First-principles data

* TaCo2Ga (space group Fm-3m): HSE volume 13 Å³ per atom [observed: volume 12.99 Å³/atom (diffraction)]